Calculated properties

## silver indium tin selenide AgInSnSe4 (space group I-4)
r²SCAN+rVV10 results
remark: without LO-TO splitting
highest optical phonon frequency at Γ: 239 cm⁻¹

## tungsten molybdenum oxide WMo2O6 (space group P42/mnm)
r²SCANh results
magnetic moment: 0.0 μB per atom

## ZrSnF6 (space group P2/c)
HSE06 results
calculated bandgap: 5.0 eV

## lanthanum diarsenide (LaAs2) (space group P21/c)
r²SCAN+rVV10 results
mean atomic volume: 25 Å³ per atom
experiment: LaAs2 (Cc): volume 24.90 Å³/atom (295 K, diffraction)

## tetragonal lanthanum orthovanadate
r2SCAN results
lattice thermal conductivity κ_a at 300 K from r2SCAN BTE calculations: 7.08 W/(m·K)
κ_L along b at 300 K (r2SCAN, phonon BTE): 7.08 W/(m·K)
κ_ph ∥ c (300 K, BTE, r2SCAN): 9.96 W/(m·K)
MFP below which phonons contribute 50% of κ_lat at 300 K (r²SCAN, BTE): 37.8 nm
average LTC at 300 K excluding isotope scattering, from r2SCAN Boltzmann transport calculations: 8.05 W/(m·K)
fractional four-phonon contribution to the inverse lifetime of heat-carrying phonons at 300 K from Boltzmann transport theory at the r2SCAN level: 8.0 %

## barium calcium tungsten oxide (Ba2CaWO6) (space group I4/m), temperature: 300
Boltzmann equation in the hybrid HSE06 results
orientationally averaged κ_ph at T = 300 K from the BTE with HSE06 force constants: 1.38 W/(m·K)
phonon thermal conductivity κ_ph in the direction where it is lowest, from the Boltzmann equation with HSE06 at 300 K: 1.35 W/(m·K)
ratio of maximum to minimum directional lattice thermal conductivity at 300 K from the Boltzmann transport equation with HSE06: 1.06
average fractional linewidth Γ/ω at T = 300 K from the HSE06 phonon BTE: 5.48 %
κ_C/(κ_P + κ_C) at 300 K (phonon BTE, HSE06): 24.22 %

## gallium aluminum antimonide GaAlSb2 (space group I-42d)
r²SCAN+rVV10 results
lattice thermal conductivity κ_a at 300 K from r2SCAN BTE calculations: 42.77 W/(m·K)
κ_L along b at 300 K (r2SCAN, phonon BTE): 42.77 W/(m·K)
κ_ph ∥ c (300 K, BTE, r2SCAN): 39.72 W/(m·K)
MFP below which phonons contribute 50% of κ_lat at 300 K (r²SCAN, BTE): 1268.4 nm
average LTC at 300 K excluding isotope scattering, from r2SCAN Boltzmann transport calculations: 42.64 W/(m·K)
fractional four-phonon contribution to the inverse lifetime of heat-carrying phonons at 300 K from Boltzmann transport theory at the r2SCAN level: 19.3 %

## AgCuCdSiSe4 (space group Pc)
r2SCAN results
mean atomic volume: 24 Å³ per atom

## wurtzite-derived cadmium germanium nitride
r2SCAN results
remark: without LO-TO splitting
highest optical phonon frequency at Γ: 806 cm⁻¹

## ferrous titanate (FeTiO3) (space group P-1), gap: own, wavelength: 589, thickness: 500
r²SCAN+U with independent particles and r²SCAN+U's gap, at long wavelengths results
long-wavelength refractive index (IPA): 2.393
long-wavelength birefringence in the independent-particle approximation: 0.152
experiment: FeTiO3 (ilmenite, R-3): refractive index 2.7 (at 589 nm, in the basal plane)

## hafnium copper germanide Hf2CuGe4 (space group Cmcm), (150) face
LDA results
surface formation energy: 1.8 J/m²

## Ac4P3S (space group Cmmm)
r²SCAN+rVV10 results
mean atomic volume: 30 Å³ per atom